DFT results

Compound & Space group & Case & Functional & Remark & Result & experimental value \\
\hline
Y$_2$O$_3$ & R$\bar{3}$c & under biaxial strain of +0.75% in the (0001) plane & DFT (PBE) & - & average electron effective mass 0.50 m0 & - \\
Ga$_4$PAs$_2$Sb & Amm2 & - & PBE+D3(BJ) & - & cell volume per atom 24 Å³ per atom & - \\
In2SbCl & - & sheet & vdW-DF-C09 & - & average electron effective mass 0.28 m0 & - \\
RbNaBi$_2$O$_4$ & C2 & - & DFT (PBE) & - & theoretical density 5.670 g/cc; average nearest-neighbor distance ⟨d$_{NN}$⟩ 2.231 Å; unit-cell edge length a 7.811 Å; cell parameter along the b axis 9.373 Å; c-axis lattice parameter 5.959 Å; ∠(a, c) of the conventional cell 127.6 deg & - \\
HfCoNiSi$_2$ & C2 & - & DFT (PBE) & - & D(E) averaged from about 0.4 eV below to about 0.4 eV above E$_F$ 0.614 states/eV per atom; spin polarization around the Fermi energy 0.59 %; largest local magnetic moment (spin contribution) 0.278 μ_B; energy relative to the I$\bar{4}$m2 ordering -9.760 meV per atom & - \\
BaSrTi$_2$O$_6$ & Pmm2 & - & DFT (PBE) & - & cell volume per atom 13 Å³ per atom & - \\
t-ZrO$_2$ & - & - & PET-OMat-S (machine-learned potential) & - & compression modulus 169 GPa & ZrO2 (ZrO2 type, 7-coordinated, P21/c): bulk modulus = 210 GPa \\
Co2Ni6Si3Ge & P3m1 & - & DFT (PBEsol) & - & formation energy from the elements -0.5 eV/atom & - \\
Sn$_3$PbSeS$_3$ & Pm$\bar{3}$m & - & HSE06 hybrid DFT & doubtful: it includes the strain energy of another functional's geometry & energy relative to the P4/mmm ordering -7.707 meV per atom & - \\
cubic double perovskite Sr$_2$MgWO$_6$ & - & at 2 GPa & HSE06@PBE & - & computed minimum vertical band gap 4.731 eV & Sr2MgWO6 (I4/m) at ambient pressure: optical gap = 3.6 eV (at room temperature, from the onset of optical absorption) \\
RuAg3 & Cmmm & - & PET-OMat-S (machine-learned potential) & - & formation energy from the elements 0.3 eV/atom & - \\
NbAs & I41md & - & DFT (PBE) & - & cell volume per atom 18 Å³ per atom & volume = 17.39 Å³/atom (diffraction) \\
ordered Mg$_{0.4}$Zn$_{0.6}$O & R3m & under biaxial strain of +1.6% in the (0001) plane & DFT (PBEsol) & - & energy relative to the unstrained structure 4.066 meV per atom; mean in-plane stress σ$_∥$ (positive = tensile) 3.948 GPa & - \\
PtS$_2$ & P$\bar{3}$m1 & - & GFN1-xTB (tight binding) & - & softest optical mode frequency at q = 0 (negative if unstable) -254.2 cm^-1 & - \\
MgS & Fm$\bar{3}$m & using the MgSe cell parameters & PET-OMat-S (machine-learned potential) & - & compression modulus 38 GPa & unstrained MgS (Fm-3m): bulk modulus = 78.9 GPa \\
Ag$_2$CuIn & P4/mmm & - & DFT (PBE) & - & D(E) averaged from about 0.2 eV below to about 0.2 eV above E$_F$ 0.287 states/eV per atom; average v$_F$ 11.57 10⁵ m/s & - \\
ordered Sn$_{0.5}$Si$_{0.5}$O$_2$ & P2$_1$/c & at 7.5 GPa & rigid-ion Morse (force field) & - & cell volume per atom 10 Å³ per atom & - \\
NiAs-type CrTe & P6$_3$/mmc & - & DFT (PBE) & - & D(E) averaged from about 0.2 eV below to about 0.2 eV above E$_F$ 0.520 states/eV per atom; spin polarization around the Fermi energy 48.19 %; largest local magnetic moment (spin contribution) 3.651 μ_B & ordered moment = 2.45 μB (NiAs type, for Cr) \\
ZrPtS$_4$ & - & atomically thin sheet, uniaxial strain of +2% in the sheet plane, transverse to the shortest primitive vector, no Poisson relaxation & SevenNet-0 (machine-learned potential) & - & energy relative to the unstrained structure 1.598 meV per atom; uniaxial membrane stress (negative in compression) 0.692 N/m & - \\
fluorite-type CoSi$_2$ & Fm$\bar{3}$m & - & DFT (PBE) & - & D(E) averaged from about 0.2 eV below to about 0.2 eV above E$_F$ 0.349 states/eV per atom; average v$_F$ 7.421 10⁵ m/s & - \\
HfZrSn2Te8 & - & sheet, +1.5% biaxial strain in its plane & rSCAN & - & vacuum work function 5.4 eV & - \\
cubic antiperovskite Ca$_3$NAs & - & - & GLLB-SC & - & hole effective mass m$_h$* harmonically averaged over directions 0.306 m0 & - \\
zinc blende GaAs & - & - & DFT (PBE) & - & cell volume per atom 24 Å³ per atom & volume = 22.59 Å³/atom (diffraction) \\
CdHg3Se4 & P-43m & - & mBJ & - & computed minimum vertical band gap 0.473 eV & - \\
PtNiGe & I$\bar{4}$m2 & - & DFT (PBEsol) & - & cell volume per atom 15 Å³ per atom & - \\
BAl$_3$N$_4$ & P3m1 & - & AM05 & - & computed minimum vertical band gap 4.141 eV & - \\
ordered Ge$_{0.25}$Si$_{0.75}$O$_2$ & Cmmm & - & rSCAN & - & cell volume per atom 8 Å³ per atom & - \\
YSc$_2$In$_2$N$_5$ & R3m & uniaxial [1$\bar{1}$00] strain of -0.75% & DFT (PBE) & - & unit-cell edge length a 3.300 Å; c-axis lattice parameter 40.23 Å; theoretical density 6.251 g/cc; average nearest-neighbor distance ⟨d$_{NN}$⟩ 2.307 Å; minimum first-shell coordination distance d$_{min}$ of Y 2.364 Å; largest Y–ligand distance in the first coordination shell 2.390 Å & - \\
GaN & P6$_3$/mmc & at 1.5 GPa & LDA (VWN) & - & hole effective mass m$_h$* harmonically averaged over directions 1.575 m0 & GaN (hexagonal, P63mc) at ambient pressure: hole mass = 0.6 m_e (298 K) \\
MgAl$_2$S$_2$Se$_2$ & I4$_1$md & under biaxial strain of +2.4% in the (001) plane & DFT (PBE) & - & computed electronic band gap 1.7 eV & - \\
MnFePd3Ni3 & P-4m2 & +1% biaxial strain in the (001) plane & DFT (PBEsol) & - & D(E) averaged from about 0.2 eV below to about 0.2 eV above E$_F$ 0.685 states/eV per atom; spin polarization around the Fermi energy -40.75 %; largest local magnetic moment (spin contribution) 3.698 μ_B; energy relative to the unstrained structure 1.726 meV per atom; mean in-plane stress σ$_∥$ (positive = tensile) 2.283 GPa & - \\
CsYCdSe$_3$ & Cmcm & (010) biaxial strain, ε$_∥$ = +2%, ε$_⊥$ = 0 & DFT (PBE) & - & energy relative to the unstrained structure 5.164 meV per atom; mean in-plane stress σ$_∥$ (positive = tensile) 1.308 GPa & - \\